Simulation summary

When ScB2 (P6/mmm) is measured, the volume is 10.08 Å³/atom (diffraction).
Q: What does r2SCANh give for AlB2-type ScB2 in P6/mmm?
A: The mean atomic volume is 10.0 Å3/atom.

Q: What does r2SCAN0 give for thortveitite-type Mn2P2O7 in C2/m, no. 12 (remark: in its own antiferromagnetic order)?
A: The net spin moment is 0.00 μB/atom.

Task: estimate the r2SCAN meta-GGA result for delafossite CuLaO2.
Answer: binding energy per atom relative to free atoms 5.87 eV atom⁻¹

Task: estimate the r2SCAN+rVV10 result for cubic Ta2Sn2O7 in Fd-3m, no. 227.
Answer: formation energy -2.42 eV atom⁻¹

Experiment gives YN (Fm-3m) a = 4.877 Å (NaCl type, 296 K).
Q: What does PBE0 give for rock-salt YN?
A: The lattice parameter a is 4.883 Å.

Task: estimate the r2SCAN+rVV10, corrected for spin-orbit coupling result for Cs2In2(Te4O10)(TeO3)2 in P-1.
Answer: computed min. direct gap 3.54 eV

Q: What does r2SCAN+rVV10 give for Heusler SnMnNi2?
A: The binding energy per atom relative to free atoms is 4.45 eV atom⁻¹.

Task: estimate the HSE06+D3 result for orthorhombic MnTbO3 (remark: the highest of several in any direction).
Answer: LO phonon frequency at Γ 751 cm⁻¹

Task: estimate the r2SCAN with independent particles and HSE06's gap, at 589 nm result for monoclinic W3Eu2O12 in C2/c, no. 15 (on the r2SCAN structure).
Answer: RI 2.03 and Δn 0.0772

In the lab, SnNiTi (F-43m) shows a = 5.941 Å (quoted from Jeitschko).
Task: estimate the revPBE+D3 result for half-Heusler SnNiTi.
Answer: lattice parameter a 5.851 Å

Experimentally, SiI4 (Pa-3) has a formation enthalpy of -189.5 kJ/mol (298 K).
Task: estimate the PET-OMat (a learned potential that was trained on PBE), at its own relaxed structure and not DFT's result for cubic SiI4 in Pa-3, no. 205.
Answer: formation energy -0.38 eV atom⁻¹

Experiment gives Ba5(BO3)3F (Pnma) a = 7.608, b = 14.83, c = 10.287 Å (293 K, diffraction, on the paper's own axes).
Q: What does revPBE give for Ba5(BO3)3F in Pnma?
A: The lattice parameter a is 7.839 Å, the unit cell dimension b is 15.253 Å and the unit cell dimension c is 10.428 Å.

Task: estimate the r2SCAN meta-GGA result for orthorhombic Ir2S3 in Pbcn, no. 60.
Answer: mean atomic volume 15.8 Å3/atom

In the lab, VInO4 (Cmcm) shows a = 5.733, b = 8.501, c = 6.559 Å (powder XRD, on the paper's own axes).
Task: estimate the revTPSS result for CrVO4-type VInO4.
Answer: lattice parameter a 5.771 Å, unit cell dimension b 8.595 Å and unit cell dimension c 6.680 Å

In the lab, Au2Er (I4/mmm) shows a volume of 19.94 Å³/atom (diffraction).
Task: estimate the r2SCAN meta-GGA result for tetragonal Au2Er in I4/mmm, no. 139.
Answer: mean atomic volume 20.2 Å3/atom

Task: estimate the DFT-LDA result for orthorhombic WAg2O4 in Pnn2, no. 34 (remark: the highest polar mode's).
Answer: zone-center transverse-optic mode frequency ωTO 880 cm⁻¹